DFT results

GaRh<sub>7</sub> (Fm-3m) / optB86b-vdW / density of electronic states g(E) within roughly 0.4 eV on either side of the Fermi level: 1.078 states/eV per atom
AlLi<sub>5</sub>S<sub>4</sub> (P2<sub>1</sub>/m), substitutional Ge impurity at the Al site, 1 in 4 / MS0 / total magnetic moment per cell: 0.999 Bohr magnetons / largest on-site spin moment: 0.203 Bohr magnetons
Hf2N (Pnnm), (001) surface, 8.0 Å film / PBEsol / calculated energy band gap: 0.0 eV
CsCl-type GaCo / rev-vdW-DF2 / density of electronic states g(E) within roughly 0.4 eV on either side of the Fermi level: 0.628 states/eV per atom
Bi<sub>2</sub>Te<sub>2</sub>S (C2/m) / SevenNet-l3i5+D3(BJ) (machine-learned potential) / atomic volume: 30 Å^3/atom; vs measured: Bi2Te2S (R-3m): volume 32.29 Å³/atom (diffraction)
SnTaS<sub>4</sub> (C2/m) / HSE06+D3(BJ) / calculated energy band gap: 0.0 eV
epsilon-Al<sub>8</sub>Fe<sub>5</sub>, substitutional Zn impurity at the Al site (11-fold site), 1 in 16 / r²SCAN / density of electronic states g(E) within roughly 0.4 eV on either side of the Fermi level: 0.406 states/eV per atom / degree of spin polarisation around E<sub>F</sub>: -48.32 % / total magnetic moment per cell: 17.25 Bohr magnetons / largest on-site spin moment: 2.330 Bohr magnetons
Bi<sub>2</sub>InTe<sub>4</sub> (R-3m), neutral Bi self-interstitial, 28-atom cell, from the pure elements / rVV10 / defect formation enthalpy ΔH<sub>f</sub>: 1.2 eV
Au<sub>6</sub>HfMg<sub>5</sub> (P-1), neutral vacant Mg site (site 3 of 3), 24-atom cell, from the pure elements / PBEsol / defect formation enthalpy ΔH<sub>f</sub>: 1.9 eV
HfPdAgIn (F-43m), (110) surface, 4.7 Å film / HSE06 (remark: doubtful: it includes the strain energy of another functional's geometry) / surface energy per unit area: 1.2 J/m^2
HfTe (P4/nmm), substitutional Bi impurity at the Hf site, 1 in 16 / r2SCAN+SOC / density of electronic states g(E) within roughly 0.4 eV on either side of the Fermi level: 0.461 states/eV per atom
Al<sub>2</sub>AgV (P4/mmm), (110) facet, 3.9 Å film / PBEsol / density of electronic states g(E) within roughly 0.2 eV on either side of the Fermi level: 0.435 states/eV per atom
Pt<sub>2</sub>Ti<sub>2</sub>GeSi (R3m), neutral vacant Ge site (site 2 of 2), 48-atom cell, from the pure elements / PET-OMat-S (machine-learned potential) / defect formation enthalpy ΔH<sub>f</sub>: 3.4 eV
InRuZr<sub>6</sub> (R-3), (10-10) facet, 4.7 Å film / r²SCAN / density of electronic states g(E) within roughly 0.2 eV on either side of the Fermi level: 1.104 states/eV per atom
Y<sub>3</sub>Mg<sub>4</sub>Sr (P4/mmm), substitutional Cd impurity at the Mg site, 1 in 16 / r²SCAN / substitutional energy: -0.6 eV
Ni<sub>2</sub>RhHf (P4/mmm) / r²SCAN / density of electronic states g(E) within roughly 0.4 eV on either side of the Fermi level: 0.535 states/eV per atom / degree of spin polarisation around E<sub>F</sub>: -49.25 % / largest on-site spin moment: 0.348 Bohr magnetons
Al<sub>2</sub>Cu<sub>3</sub>Ti (P6<sub>3</sub>/mmc) / r²SCAN / a: 4.103 Å / lattice parameter c: 11.10 Å / density: 6.002 g/cm^3 / mean nearest-neighbour (NN) spacing: 2.491 Å / minimum nearest-neighbour distance: 2.422 Å
GaMnGe (P4/nmm), substitutional Pb impurity at the Ga site, 1 in 8 / r²SCAN (remark: doubtful) / total magnetic moment per cell: 26.13 Bohr magnetons
SnAl<sub>3</sub>Ga<sub>2</sub>Ba<sub>5</sub> (P-6m2), substitutional Cd impurity at the Ga site, 25% Cd / optB88-vdW / density of electronic states g(E) within roughly 0.4 eV on either side of the Fermi level: 0.456 states/eV per atom
Zn<sub>2</sub>Ta<sub>3</sub>N (P4<sub>1</sub>32) / AM05 (remark: doubtful: it includes the strain energy of another functional's geometry) / enthalpy of formation: -0.6 eV/atom
Y6As5S (C2/m), neutral Y vacancy (site 2 of 2), 36-atom cell, from the pure elements / r2SCAN+rVV10 (remark: doubtful: it includes the strain energy of another functional's geometry) / defect formation enthalpy ΔH<sub>f</sub>: 5.1 eV
Ti<sub>5</sub>NbC<sub>6</sub> (C2/m), (010) facet, 13.8 Å film / HSE06 / density of electronic states g(E) within roughly 0.2 eV on either side of the Fermi level: 0.206 states/eV per atom
MgPb2I6 (C2/m), sheet, 2 layers / HSE06+D3 / VBM depth below vacuum: 6.6 eV
LiNbO3-type TiMgO<sub>3</sub>, (11-20) facet, 5.1 Å film / r²SCAN / VBM depth below vacuum: 6.9 eV